| compound | space group | system | theory | remark | result | experiment |
|---|---|---|---|---|---|---|
| Fe2Co3Sn | P-3m1, No. 164 | - | HSEsol | - | min. optical phonon freq. at Γ (imag. as negative) 168.8 cm-1 | - |
| Sc6O | P-31m, No. 162 | at 0.5 GPa | DFT-r2SCAN | - | min. optical phonon freq. at Γ (imag. as negative) 151.6 cm-1 | - |
| MgCd3S3Se | P3m1 | +2.4% biaxial strain in the (0001) plane, other dimensions held | DFT-r2SCAN | - | min. optical phonon freq. at Γ (imag. as negative) 34.98 cm-1; relative permittivity ε_r (electronic contribution, averaged over directions) 5.163; zero-frequency electronic refractive index (directional average) 2.272 | - |
| D022-MgAl3 | I4/mmm, No. 139 | - | PET-OMat-S (machine-learned potential) | - | min. optical phonon freq. at Γ (imag. as negative) 163.7 cm-1 | - |
| WVSiGe | Pmm2 | - | DFT-PBEsol | - | min. optical phonon freq. at Γ (imag. as negative) 82.62 cm-1; electron-phonon interaction constant lambda 0.427; conduction-electron mean free path at 300 K 5.324 nm | - |
| chalcopyrite AgGaS2 | I-42d, No. 122 | -0.75% uniaxial strain along [001] | PET-MAD-S 1.6 (machine-learned potential) | - | min. optical phonon freq. at Γ (imag. as negative) 39.56 cm-1 | - |
| Bi4Sb2S3 | P-3m1, No. 164 | +1.5% biaxial strain in the (0001) plane | rVV10 | - | min. optical phonon freq. at Γ (imag. as negative) -67.87 cm-1 | - |
| CuPSe | Pmn21, No. 31 | - | MACE-MPA-0 (machine-learned potential) | - | min. optical phonon freq. at Γ (imag. as negative) 75.54 cm-1 | - |
| Co2PdNi2 | C2/m, No. 12 | - | DFT-PBEsol | - | min. optical phonon freq. at Γ (imag. as negative) 174.8 cm-1 | - |
| SrZn3Ga | I4mm, No. 107 | - | DFT-HSE06 | - | min. optical phonon freq. at Γ (imag. as negative) 70.02 cm-1 | - |
| CrB-type VB | - | +2.4% biaxial strain in the (100) plane, other dimensions held | DFT-HSE06 | - | min. optical phonon freq. at Γ (imag. as negative) 246.6 cm-1 | - |
| MgNbRh2 | P4/mmm, No. 123 | - | PET-OMat-S (machine-learned potential) | - | min. optical phonon freq. at Γ (imag. as negative) 107.9 cm-1 | - |
| CaSrSeTe | R3m, No. 160 | - | WC | - | min. optical phonon freq. at Γ (imag. as negative) 100.6 cm-1 | - |
| CaIrSn | P4/nmm, No. 129 | +3% biaxial strain in the (001) plane | DFT-HSE06 | - | min. optical phonon freq. at Γ (imag. as negative) 85.85 cm-1 | - |
| BeTe | P42/mnm, No. 136 | +2% uniaxial strain along [110] | DFT-r2SCAN | - | min. optical phonon freq. at Γ (imag. as negative) 27.44 cm-1; relative permittivity ε_r (electronic contribution, averaged over directions) 6.520; zero-frequency electronic refractive index (directional average) 2.554 | unstrained BeTe (F-43m): electronic permittivity = 6.9, refractive index = 2.65 (at 589 nm) |
| Ga2Al4N3As3 | Cm, No. 8 | +1.6% uniaxial strain along [100] | PET-MAD-S 1.6 (machine-learned potential) | doubtful: this method may have relaxed the cell to another structure than the given one | min. optical phonon freq. at Γ (imag. as negative) 54.52 cm-1 | - |
| BaMgC4 | Cmmm, No. 65 | - | PET-MAD-S 1.6 (machine-learned potential) | - | min. optical phonon freq. at Γ (imag. as negative) -242.2 cm-1 | - |
| Ga3AlN2As2 | Cm, No. 8 | - | DFT-r2SCAN | - | min. optical phonon freq. at Γ (imag. as negative) 67.81 cm-1 | - |
| Au4Si | I-42m, No. 121 | -3% uniaxial strain along [110] | PET-OMat-S (machine-learned potential) | - | min. optical phonon freq. at Γ (imag. as negative) 21.93 cm-1 | - |
| SrCa2As2 | P-3m1, No. 164 | +2.4% biaxial strain in the (0001) plane, other dimensions held | r²SCAN+D3(BJ)-ATM | - | min. optical phonon freq. at Γ (imag. as negative) 92.45 cm-1; relative permittivity ε_r (electronic contribution, averaged over directions) 6.480; zero-frequency electronic refractive index (directional average) 2.546; optical anisotropy Δn (n_e − n_o) 0.085 | - |
| CaLaIn4 | Imm2 | -3% uniaxial strain along [100] | DFT-PBEsol | - | min. optical phonon freq. at Γ (imag. as negative) 35.15 cm-1 | - |
| Ca2PdPtN2 | Pmmm, No. 47 | - | SevenNet-l3i5 (machine-learned potential) | - | min. optical phonon freq. at Γ (imag. as negative) 69.35 cm-1 | - |
| Ag2AuTlTiTe4 | P-42m, No. 111 | - | DFT-HSE06 | - | min. optical phonon freq. at Γ (imag. as negative) 30.31 cm-1 | - |
| CaNb2O6 | C2/m | +1% biaxial strain in the (001) plane | DFT-PBEsol | - | min. optical phonon freq. at Γ (imag. as negative) 129.3 cm-1; relative permittivity ε_r (electronic contribution, averaged over directions) 4.286; zero-frequency electronic refractive index (directional average) 2.070 | unstrained CaNb2O6 (fersmite, Pbcn): refractive index = 2.1 (single crystal, middle principal value) |
| Ta2Al | I4/mmm, No. 139 | - | DFT-PBEsol | - | min. optical phonon freq. at Γ (imag. as negative) 146.2 cm-1 | - |
| Ca4PCl5 | C2/m, No. 12 | -2% uniaxial strain along [100] | DFT-r2SCAN | - | min. optical phonon freq. at Γ (imag. as negative) 59.42 cm-1; relative permittivity ε_r (electronic contribution, averaged over directions) 3.333; zero-frequency electronic refractive index (directional average) 1.826 | - |
| davemaoite (CaSiO3) | Pm-3m, No. 221 | +4.5% biaxial strain in the (110) plane, other dimensions held | B1WC | - | min. optical phonon freq. at Γ (imag. as negative) 138.1 cm-1 | - |
| AuSH | P-1, No. 2 | - | rev-vdW-DF2 | - | min. optical phonon freq. at Γ (imag. as negative) 39.07 cm-1 | - |
| BaAsH | P21/m, No. 11 | - | DFT-r2SCAN | - | min. optical phonon freq. at Γ (imag. as negative) 51.77 cm-1 | - |
| Na2AuPO4 | I-42m, No. 121 | on the lattice of Na2AgPO4 | DFT-PBEsol | - | min. optical phonon freq. at Γ (imag. as negative) -89.38 cm-1 | - |
| SrHfO3 | R-3, No. 148 | +1% biaxial strain in the (0001) plane | DFT-PBEsol | - | min. optical phonon freq. at Γ (imag. as negative) 113.2 cm-1; relative permittivity ε_r (electronic contribution, averaged over directions) 3.947; zero-frequency electronic refractive index (directional average) 1.987; optical anisotropy Δn (n_e − n_o) -0.109 | - |
| CaHf2Pt2 | I4/mmm | - | HSEsol | - | min. optical phonon freq. at Γ (imag. as negative) 111.5 cm-1 | - |